DFT results

formula & space group & case & functional & remark & result & experiment \\
\hline
Bi2MnTe4 & - & 2D slab, 2L, θ = 180°, Te atop Te & vdW-DF-cx & - & net magnetization 0.7 μ_B/atom & - \\
TiTaC & Cmmm & - & LAK & - & calculated band gap Eg 0.0 eV & - \\
half-Heusler NiZrGe & No. 216 & - & GGA-PBEsol & - & hole effective mass (harmonic mean over directions) 0.597 m₀; VRH shear modulus G 86.57 GPa; E_VRH 218.3 GPa; elastic modulus C11 269.4 GPa; elastic modulus C12 93.43 GPa; elastic modulus C44 85.64 GPa & - \\
ZrSeTe & - & 2D slab, bilayer, 180° twist, Te above a hollow site & GGA-PBE & doubtful: the smearing may have much effect on the result & VBM depth below vacuum 5.3 eV & - \\
Ni2CrMnAs2 & No. 6 & 2/2 superlattice & PET-OMat-S (machine-learned potential) & - & VRH shear modulus G 24.66 GPa; E_VRH 68.86 GPa & - \\
Co2CrTiSb2 & No. 160 & - & GGA-PBE & doubtful & N(E) within ~0.4 eV of EF 0.520 states/eV per atom; spin polarization near the Fermi level 84.18 %; maximum atom-resolved spin moment 3.152 μ_B & - \\
vanadium ditelluride (VTe2) & - & 2D slab & GGA-PBE & - & conduction band minimum below the vacuum level 4.8 eV & - \\
PtSSe & - & sheet, two layers, turned 180°, Se over Pt & LDA & - & calculated minimum direct energy gap 0.966 eV & - \\
Mg3Sb2As2P2 & No. 35 & 1/1 superlattice & GGA-PBEsol & - & N(E) within ~0.4 eV of EF 0.253 states/eV per atom & - \\
GaInS2 & - & 2D slab & r2SCAN+D3(BJ) & doubtful & VBM depth below vacuum 6.8 eV & - \\
Cr2S2Se & - & 2D slab, two monolayers stacked with a 180° twist, sulfur above chromium & PBE+D3(BJ) & - & N(E) within ~0.2 eV of EF 0.670 states/eV per atom; spin polarization near the Fermi level 14.57 %; maximum atom-resolved spin moment 2.272 μ_B & - \\
Zn3Cd3S2Se2Te2 & Pm & 1 + 1 superlattice & Stillinger-Weber (force field) & - & B0 64 GPa & - \\
LaThAg4 & P6/mmm & 2 + 2 superlattice & r²SCAN & - & enthalpy of formation -0.2 eV per atom & - \\
FeCrN2 & No. 156 & - & LDA & - & net magnetization 0.4 μ_B/atom & - \\
WTe2 & - & sheet, two layers, turned 180°, Te over W & rev-vdW-DF2 & - & VBM depth below vacuum 4.9 eV & - \\
PbSnGeSi & No. 115 & 4/4 superlattice & SCAN & - & calculated band gap Eg 0.0 eV & - \\
NbSeTe & - & 2D slab & PBE+D3(BJ) & doubtful & E_vac − EF 5.0 eV & - \\
TaMoSe2S2 & No. 156 & 4/4 superlattice & PBE+D3(BJ) & - & mean atomic volume 19 Å3/atom & - \\
cubic strontium titanate & No. 221 & - & GLLB-SC & - & CBM effective mass 0.74 m₀ & electron mass = 1.8 mₑ (roughly, a density-of-states mass, at light doping, below 9 K, from the electronic specific heat, on Nb-doped single crystals) \\
cobalt ditelluride (CoTe2) & - & 2D slab, parallel-stacked bilayer, Te on top of Co & LDA & - & N(E) within ~0.2 eV of EF 0.531 states/eV per atom; binding energy per unit area between the two layers 0.495 J/m² & - \\
Zr2TiHfN4 & No. 25 & 1/1 superlattice & TPSS & - & N(E) within ~0.4 eV of EF 0.287 states/eV per atom & - \\
Pd2SrGe2 & No. 139 & - & GGA-PBEsol & - & N(E) within ~0.4 eV of EF 0.539 states/eV per atom & - \\
3R-MoSSe & No. 160 & - & PBE+D3(BJ) & - & mean atomic volume 18 Å3/atom & - \\
PtCu & No. 123 & 3/3 superlattice & GGA-PBE & - & mean atomic volume 14 Å3/atom & - \\
magnesium metasilicate (MgSiO3) & No. 12 & - & GGA-PBE & - & enthalpy of formation -2.6 eV per atom & MgSiO3 (enstatite, Pbca): formation enthalpy = -1549 kJ/mol, or -3.2109 eV/atom (298 K) \\
FeMnC2O6 & No. 148 & 1/1 superlattice & CHGNet 0.3.0 (machine-learned potential) & not the ground state & B0 78 GPa & - \\
tungsten disulfide (WS2) & - & 2D slab, 2L, θ = 180°, S atop S & optB88-vdW & - & binding energy per unit area between the two layers 0.312 J/m² & - \\
BiCdBaF & No. 129 & - & GGA-PBE & - & mean atomic volume 28 Å3/atom & - \\
Mn2SbAs & P-6m2 & 3 + 3 superlattice & GGA-PBEsol & - & mean atomic volume 17 Å3/atom & - \\
TiZrSe4 & No. 164 & - & PBE+D3(BJ) & - & N(E) within ~0.4 eV of EF 0.270 states/eV per atom; VRH shear modulus G 27.90 GPa; E_VRH 67.47 GPa; elastic modulus C11 108.4 GPa; elastic modulus C12 22.02 GPa; elastic modulus C13 13.21 GPa & - \\
silicon (Si) & - & - & GGA-PBEsol & - & calculated band gap Eg 0.5 eV & band gap = 1.1 eV (diamond cubic) \\
RuTiSrBaO6 & No. 123 & 2/2 superlattice & SevenNet-0 (machine-learned potential) & - & B0 152 GPa & - \\